Computed values

HSE06 with spin-orbit coupling where it matters, at 300 K predicts that zinc-blende magnesium selenide [F$\bar{4}$3m] has a HSE06 hole DOS mass of 2.20 m_0.
DFT (r2SCAN) predicts that the (131) surface of Nb3SiC [Cmcm] has a surface formation energy of 2.39 J/m².
the study of doping limits (r2SCAN+rVV10, against HSE06's band edges) gives rhombohedral PbSeSnTe [R3m] an n-type Fermi-level pinning position below the conduction band edge of 0.15 eV, a Fermi-level limit for hole doping, measured upward from the top of the valence band of -0.58 eV and a larger of the n-type and p-type doping limits of 0.15 eV.
DFT-PBEsol predicts that the (20-1) surface of Sr3AgSn3 [C2/m] has a vacuum work function of 2.69 eV.
DFT (r2SCAN) predicts that hexagonal C$_2$SiV$_4$ [P6$_3$/mmc] has a density of 5.54 g/cm³, a cohesive energy E$_c$ of 6.09 eV per atom and a total density of states (TDOS) at E$_F$ of 0.514 per eV per atom.
DFT (r2SCAN) gives a (0001)-oriented surface of hexagonal Al$_3$C$_5$Zr$_3$ [P6$_3$/mmc] a surface formation energy of 1.78 J/m².
DFT (r2SCAN) predicts that Nd₂CuSnO₆ [P2₁/m, #11] (remark: 4f levels left out) has a calculated smallest valence-to-conduction band separation at the same k-point of 1.02 eV.
hybrid DFT (HSE06) predicts that orthorhombic Mg$_2$N$_3$Ta [Cmc2$_1$] has a magnetic moment per atom of 0.00 μB/atom.
DFT (r2SCAN) predicts that cubic Al$_2$Ni$_6$Y$_3$ [Im$\bar{3}$m] has a density of 6.38 g/cm³, a decomposition energy (negative if stable) of -14 meV per atom, a cohesive energy E$_c$ of 4.84 eV per atom and a total density of states (TDOS) at E$_F$ of 0.55 per eV per atom.
DD-RSH-CAM with spin-orbit coupling predicts that rhombohedral Hf$_2$O$_{12}$RbSb$_3$ [R$\bar{3}$c] has a calculated energy band gap of 7.19 eV.
r2SCAN, against HSE06's band edges gives interstitial Co in Ca3Mg2Cu2P4 [P-3m1] a donor energy level below the bottom of the conduction band of 0.35 eV, an acceptor energy level E$_A$ measured from the top of the valence band of 0.76 eV and a distance of the deepest charge transition level from the closer band edge of 0.35 eV.
DFT (r2SCAN) gives trigonal As$_2$NiO$_6$ [P$\bar{3}$1m] a density of 5.79 g/cm³, a decomposition energy (negative if stable) of -47 meV per atom and a cohesive energy E$_c$ of 4.36 eV per atom.
DFT (r2SCAN) gives a neutral In vacancy in Li2AgIn [F-43m] (In-rich) a ΔE$_f$ of 1.38 eV.
r2SCAN+rVV10 gives monoclinic gadolinium tantalate (GdTaO$_4$) [P2/c] a maximum on-site magnetic moment of 6.87 μB, a J$_s$ of 0.00 T and an E(lowest non-FM order) − E(FM) of -1 meV per magnetic atom. As measured, GdTaO4 (C2/c) has a saturation moment per atom of 1.147 μB (powder, saturating magnetisation at 2 K and 9 T).
DFT (r2SCAN) gives a (013)-oriented surface of orthorhombic IrMgNi [Imma] a vacuum work function of 4.30 eV.
DFT (r2SCAN) predicts that CoIr3 [P63/mmc] has a magnetic moment per atom of 0.85 μB/atom.